Computed values

Te7O6F30 [R-3, rhombohedral] | r2SCAN+rVV10 | cell length a: 8.507 Å | lattice constant c: 27.10 Å | crystallographic density Dx: 4.573 g/cm^3 | mean nearest-neighbor separation: 1.849 Å
Fe2Co7Pt3 [Cm], -2% biaxial strain in the (001) plane | GGA-PBEsol | cell length a: 12.94 Å | unit-cell parameter b: 2.564 Å | lattice constant c: 8.416 Å | crystallographic density Dx: 13.20 g/cm^3 | mean nearest-neighbor separation: 2.417 Å | shortest Co–X distance (X in the first shell): 2.357 Å
A15 Nb3Au | r²SCAN | cell length a: 5.214 Å | crystallographic density Dx: 11.14 g/cm^3 | mean nearest-neighbor separation: 2.684 Å | shortest Nb–X distance (X in the first shell): 2.607 Å | distance from Nb to its farthest first-shell neighbor: 3.193 Å [experiment: a = 5.21 Å (A15)]
Zr2Fe8SiGe3 [Amm2], no spin | r²SCAN | cell length a: 3.670 Å | unit-cell parameter b: 9.852 Å | lattice constant c: 9.902 Å | crystallographic density Dx: 8.119 g/cm^3 | mean nearest-neighbor separation: 2.373 Å
Nb2Ru [P-3m1, trigonal] | r²SCAN | cell length a: 4.526 Å | lattice constant c: 5.533 Å | crystallographic density Dx: 9.708 g/cm^3 | mean nearest-neighbor separation: 2.750 Å
VCo2Pt [P4/mmm, tetragonal] | r²SCAN (remark: doubtful) | cell length a: 3.686 Å | lattice constant c: 3.660 Å | crystallographic density Dx: 12.15 g/cm^3 | mean nearest-neighbor separation: 2.597 Å
LaFeO3 (lanthanum orthoferrite) [Imma, orthorhombic], -0.8% biaxial strain in the (001) plane | r²SCAN | cell length a: 5.493 Å | unit-cell parameter b: 7.809 Å | lattice constant c: 5.637 Å | crystallographic density Dx: 6.668 g/cm^3 | mean nearest-neighbor separation: 2.078 Å | shortest La–X distance (X in the first shell): 2.374 Å [experiment: unstrained LaFeO3 (orthorhombic perovskite, Pbnm setting, Pnma): density 6.656 g/cm³ (X-ray density)]
Fe14CoCd [Cmmm, orthorhombic] | r²SCAN | cell length a: 5.827 Å | unit-cell parameter b: 8.256 Å | lattice constant c: 8.113 Å | crystallographic density Dx: 8.111 g/cm^3 | mean nearest-neighbor separation: 2.465 Å | shortest Fe–X distance (X in the first shell): 2.402 Å
Ga2NSb [P3m1] | r²SCAN | cell length a: 3.634 Å | lattice constant c: 6.676 Å | crystallographic density Dx: 5.986 g/cm^3 | mean nearest-neighbor separation: 2.153 Å | shortest N–X distance (X in the first shell): 1.941 Å | distance from N to its farthest first-shell neighbor: 2.146 Å
In3AlNAs3 [P3m1, trigonal], +1.2% biaxial strain in the (0001) plane | r²SCAN | cell length a: 4.091 Å | lattice constant c: 13.24 Å | crystallographic density Dx: 5.280 g/cm^3 | mean nearest-neighbor separation: 2.413 Å | distance from In to its farthest first-shell neighbor: 2.658 Å | strain perpendicular to the (0001) plane: -0.667 %
LaY2In3Se6 [C2/m, monoclinic], C2/m order with 67% unlike pairs | HSE06 | cell length a: 7.308 Å | unit-cell parameter b: 12.64 Å | lattice constant c: 8.089 Å | crystallographic density Dx: 5.287 g/cm^3 | mean nearest-neighbor separation: 2.982 Å
Ga2AlP3 [Cm, monoclinic], -1% biaxial strain in the (010) plane | r²SCAN | cell length a: 14.18 Å | unit-cell parameter b: 3.872 Å | lattice constant c: 9.107 Å | crystallographic density Dx: 3.582 g/cm^3 | mean nearest-neighbor separation: 2.346 Å | shortest Al–X distance (X in the first shell): 2.344 Å
ZrNiGe [Pnma, orthorhombic], +1% uniaxial strain along [010] | r²SCAN | cell length a: 6.543 Å | unit-cell parameter b: 3.919 Å | lattice constant c: 7.300 Å | crystallographic density Dx: 7.898 g/cm^3 | mean nearest-neighbor separation: 2.528 Å | shortest Zr–X distance (X in the first shell): 2.759 Å [experiment: ZrNiGe (Pnma): a = 6.553, b = 3.883, c = 7.36 Å (quoted from experiment, on the paper's own axes)]
LaGdNi4Ga2 [P-6m2, hexagonal] | GGA-PBEsol | cell length a: 4.131 Å | lattice constant c: 9.151 Å | crystallographic density Dx: 8.233 g/cm^3 | mean nearest-neighbor separation: 2.513 Å | shortest Gd–X distance (X in the first shell): 2.694 Å | distance from Gd to its farthest first-shell neighbor: 3.236 Å
BaSb3 [P2_1/c, monoclinic], at 2 GPa | r²SCAN | cell length a: 7.013 Å | unit-cell parameter b: 8.070 Å | lattice constant c: 10.19 Å | crystallographic density Dx: 5.985 g/cm^3 | mean nearest-neighbor separation: 3.002 Å | shortest Ba–X distance (X in the first shell): 3.543 Å
BaSrLaTaO6 [Cm, monoclinic], +3% uniaxial strain along [001] | HSE06 | cell length a: 10.40 Å | unit-cell parameter b: 5.960 Å | lattice constant c: 6.259 Å | crystallographic density Dx: 6.745 g/cm^3 | mean nearest-neighbor separation: 2.163 Å | shortest La–X distance (X in the first shell): 2.371 Å
LaZn2In [Cmcm] | r²SCAN | cell length a: 4.772 Å | unit-cell parameter b: 11.00 Å | lattice constant c: 6.779 Å | crystallographic density Dx: 7.178 g/cm^3 | mean nearest-neighbor separation: 2.785 Å | smallest separation between any indium atom and another atom: 2.883 Å
ZrIrGa5 [P4/mmm, tetragonal] | r²SCAN | cell length a: 4.222 Å | lattice constant c: 6.684 Å | crystallographic density Dx: 8.810 g/cm^3 | mean nearest-neighbor separation: 2.624 Å
In3Al2GaN5As [Cm, monoclinic], -1.5% uniaxial strain along [010] | r²SCAN | cell length a: 13.10 Å | unit-cell parameter b: 3.353 Å | lattice constant c: 8.349 Å | crystallographic density Dx: 5.799 g/cm^3 | mean nearest-neighbor separation: 2.034 Å | shortest Ga–X distance (X in the first shell): 2.025 Å
USb2 [P4/nmm], +1.5% uniaxial strain along [110] | GGA-PBEsol | cell length a: 4.283 Å | lattice constant c: 8.475 Å | crystallographic density Dx: 10.29 g/cm^3 | mean nearest-neighbor separation: 3.043 Å | shortest U–X distance (X in the first shell): 3.063 Å | distance from U to its farthest first-shell neighbor: 3.214 Å [experiment: unstrained USb2 (Cu2Sb type, P4/nmm): a = 4.272, c = 8.741 Å; unstrained USb2 (tetragonal, P4/nmm): density 10.04 g/cm³]
ScHfTaO6 [P-31c], -2.25% biaxial strain in the (0001) plane | HSE06 | cell length a: 5.139 Å | lattice constant c: 9.292 Å | crystallographic density Dx: 7.819 g/cm^3 | mean nearest-neighbor separation: 2.002 Å | shortest Ta–X distance (X in the first shell): 1.974 Å | distance from Ta to its farthest first-shell neighbor: 1.974 Å
Rb2NbBr2I4 [I4/mmm, tetragonal] | r²SCAN | cell length a: 8.258 Å | lattice constant c: 10.44 Å | crystallographic density Dx: 4.343 g/cm^3 | mean nearest-neighbor separation: 2.972 Å
Nb3Ru [Cmcm, orthorhombic], +2% biaxial strain in the (001) plane | r²SCAN | cell length a: 6.582 Å | unit-cell parameter b: 9.265 Å | lattice constant c: 4.466 Å | crystallographic density Dx: 9.262 g/cm^3 | mean nearest-neighbor separation: 2.769 Å | shortest Nb–X distance (X in the first shell): 2.764 Å
Zr2N2Te [P-3m1], +0.75% uniaxial strain along [11-20] | r²SCAN | cell length a: 3.697 Å | lattice constant c: 7.079 Å | crystallographic density Dx: 6.664 g/cm^3 | mean nearest-neighbor separation: 2.350 Å | shortest Zr–X distance (X in the first shell): 2.161 Å | distance from Zr to its farthest first-shell neighbor: 2.179 Å
MgV2P2O10 [C2/m, monoclinic], +2% uniaxial strain along [010] | HSE06 | cell length a: 8.794 Å | unit-cell parameter b: 6.489 Å | lattice constant c: 6.336 Å | crystallographic density Dx: 3.261 g/cm^3 | mean nearest-neighbor separation: 1.581 Å | shortest V–X distance (X in the first shell): 1.594 Å
Nb2Pd [Fmmm, orthorhombic] | r²SCAN | cell length a: 3.590 Å | unit-cell parameter b: 4.298 Å | lattice constant c: 13.05 Å | crystallographic density Dx: 9.639 g/cm^3 | mean nearest-neighbor separation: 2.781 Å
TaNbSi3C5 [P3m1, trigonal] | r²SCAN | cell length a: 3.186 Å | lattice constant c: 13.56 Å | crystallographic density Dx: 5.823 g/cm^3 | mean nearest-neighbor separation: 1.940 Å | shortest C–X distance (X in the first shell): 1.894 Å | distance from C to its farthest first-shell neighbor: 2.150 Å
ZrCo2Ge3 [I4/mmm], -2% biaxial strain in the (001) plane | r²SCAN | cell length a: 3.837 Å | lattice constant c: 24.09 Å | crystallographic density Dx: 7.994 g/cm^3 | mean nearest-neighbor separation: 2.373 Å | shortest Co–X distance (X in the first shell): 2.255 Å | distance from Co to its farthest first-shell neighbor: 2.335 Å
V2MoO6 [P-31m, trigonal], +2.4% biaxial strain in the (0001) plane | r²SCAN | cell length a: 4.978 Å | lattice constant c: 4.326 Å | crystallographic density Dx: 5.255 g/cm^3 | mean nearest-neighbor separation: 1.973 Å | shortest Mo–X distance (X in the first shell): 1.980 Å | distance from Mo to its farthest first-shell neighbor: 1.980 Å
gamma-indium monoselenide [R3m, rhombohedral] | HSE06+D3 | cell length a: 4.029 Å | lattice constant c: 25.70 Å | crystallographic density Dx: 5.344 g/cm^3 | mean nearest-neighbor separation: 2.640 Å | shortest Se–X distance (X in the first shell): 2.640 Å | distance from Se to its farthest first-shell neighbor: 2.640 Å [experiment: a = 4.005, c = 24.96 Å (rhombohedral, X-ray diffraction), density 5.53 g/cm³ (rhombohedral)]
In4P2BiSb [Pmm2, orthorhombic], -0.5% uniaxial strain along [100] | r²SCAN | cell length a: 4.402 Å | unit-cell parameter b: 8.870 Å | lattice constant c: 6.323 Å | crystallographic density Dx: 5.729 g/cm^3 | mean nearest-neighbor separation: 2.668 Å | shortest Bi–X distance (X in the first shell): 2.855 Å
LaMn2Si2C [P4/mmm, tetragonal], spins alternating (001) planes | GGA-PBEsol | cell length a: 3.901 Å | lattice constant c: 5.362 Å | crystallographic density Dx: 6.451 g/cm^3 | mean nearest-neighbor separation: 2.222 Å